AgCdVSO3 (space group P1, no. 1) by HSE06 => computed lowest direct band-gap energy E_dir 3.243 eV, mh* (harmonic average over directions) 1.543 mₑ
Ti2Sn2Te3SSe4 (space group P1, no. 1) by HSE06 => computed lowest direct band-gap energy E_dir 1.099 eV
SnO (space group Pca21) by LDA => computed lowest direct band-gap energy E_dir 2.254 eV; vs experiment: SnO (P4/nmm): smallest direct gap 2.27 eV
Cs2SeI4 (space group I4/mmm, no. 139), +1.2% (001) biaxial strain by r2SCAN => computed lowest direct band-gap energy E_dir 1.847 eV
NaAsS2 (space group Pm), on the lattice of NaSbS2 by r2SCAN+rVV10 => computed lowest direct band-gap energy E_dir 0.733 eV; vs experiment: unstrained NaAsS2 (P21/c): band gap 2.23 eV
SeS (space group P1), -1.5% biaxial strain in the (010) plane by HSE06+D3 => computed lowest direct band-gap energy E_dir 3.029 eV, elastic strain energy 2.395 meV per atom, half-trace of the in-plane stress tensor (compression negative) -0.834 GPa
LiZrRhSn (space group F-43m), -2.25% biaxial strain in the (001) plane by GW (G0W0 from HSE06) => computed lowest direct band-gap energy E_dir 2.087 eV
MgNb2O6 (space group C2/m, no. 12) by HSE06 (remark: doubtful: the cells may differ in a second way, such as a distortion that only some of them made, so their differences needn't come from the stated change) => computed lowest direct band-gap energy E_dir 5.631 eV; vs experiment: MgNb2O6 (Pbcn): optical gap 4.2 eV (single crystal, 15 K, optical absorption edge)
In4AlN5 (space group I-4m2, no. 119) by HSE06 => computed lowest direct band-gap energy E_dir 1.065 eV
Y2S3 (space group P-3m1, no. 164) by DSH => computed lowest direct band-gap energy E_dir 3.409 eV; vs experiment: Y2S3 (monoclinic, P21/m): band gap 2.58 eV
Ta2O5 (space group Cmmm, no. 65), at 6 GPa by PBEsol => computed lowest direct band-gap energy E_dir 2.740 eV; vs experiment: Ta2O5 (Amm2) at ambient pressure: band gap 4.0 eV (powder, diffuse reflectance)
Ba2WO5 (space group Pnma), +1.2% uniaxial strain along [100] by HSE06 => computed lowest direct band-gap energy E_dir 4.336 eV; vs experiment: unstrained Ba2WO5 (Pnma): band gap 3.9 eV (powder, UV-vis diffuse reflectance)
CuSbTe2 (space group Pnma, no. 62) by HSE06 => computed lowest direct band-gap energy E_dir 1.023 eV, mh* (harmonic average over directions) 0.765 mₑ
Sc2GaAlN4 (space group I-4, no. 82), +0.8% (001) biaxial strain by HSE06 => computed lowest direct band-gap energy E_dir 4.206 eV
ZnInAlS4 (space group I-4) by DD-RSH-CAM => computed lowest direct band-gap energy E_dir 3.933 eV
SrCaO4 (space group C2, no. 5) by DD-r2SCANH => computed lowest direct band-gap energy E_dir 7.479 eV
InGa6Sb7 (space group I-4m2, no. 119) by HISS => computed lowest direct band-gap energy E_dir 0.899 eV
wurtzite-derived Mg2SbN3, uniaxially strained by -1.6% along [001] by r2SCANh => computed lowest direct band-gap energy E_dir 2.631 eV
V2MoO8 (space group Cmm2, no. 35), uniaxially strained by +2% along [100] by DD-r2SCANH => computed lowest direct band-gap energy E_dir 2.969 eV
LuInS2 (space group R3m, no. 160), at the lattice parameters of LuInSe2 by r2SCAN => computed lowest direct band-gap energy E_dir 2.428 eV
BiSeBr (space group P63mc, no. 186) by HSE06+D3(BJ) => computed lowest direct band-gap energy E_dir 1.927 eV; vs experiment: BiSeBr (Pnma): smallest direct gap 1.54 eV (film, room-temperature photoluminescence peak)
3R-InSe by LDA => computed lowest direct band-gap energy E_dir 0.175 eV; vs experiment: smallest direct gap 1.35 eV (rhombohedral)
GeS2 (space group I-42d, no. 122) by GW (G0W0 from PBE) => computed lowest direct band-gap energy E_dir 4.039 eV
In3GaAs3Sb (space group Pm, no. 6), uniaxially strained by +1.5% along [001] by HISS+SOC => computed lowest direct band-gap energy E_dir 0.153 eV, elastic strain energy 2.104 meV per atom, uniaxial normal stress (compression negative) 1.498 GPa
NaPSe3 (space group C2/m) by HSE06 => computed lowest direct band-gap energy E_dir 2.398 eV
GaAl3BAs5 (space group R3m, no. 160), +1.5% (0001) biaxial strain by LDA => computed lowest direct band-gap energy E_dir 0.178 eV
SiSeH2 (space group Cm, no. 8) by DSH => computed lowest direct band-gap energy E_dir 3.516 eV
B20 RuGe, +2% uniaxial deformation along [111], cell otherwise fixed by HSE12s => computed lowest direct band-gap energy E_dir 0.708 eV, elastic strain energy 6.708 meV per atom, uniaxial normal stress (compression negative) 7.738 GPa; vs experiment: unstrained RuGe (B20 cubic, P213): band gap 0.15 eV (ceramic, electrical resistivity)
GaAlAsSb (space group R3m) by HSE06 => computed lowest direct band-gap energy E_dir 0.178 eV
Mg2CdZn3S6 (space group P3m1, no. 156) by HSE06 => computed lowest direct band-gap energy E_dir 3.103 eV
FeSi-type RuSi, uniaxially strained by +1.5% along [001] by HISS => computed lowest direct band-gap energy E_dir 1.129 eV, elastic strain energy 2.400 meV per atom, uniaxial normal stress (compression negative) 3.926 GPa; vs experiment: unstrained RuSi (P213): band gap 0.31 eV (activated resistivity)
InAl2As3 (space group Imm2, no. 44), -2.4% (001) biaxial strain by HSE06 => computed lowest direct band-gap energy E_dir 1.999 eV, elastic strain energy 10.01 meV per atom, half-trace of the in-plane stress tensor (compression negative) -2.769 GPa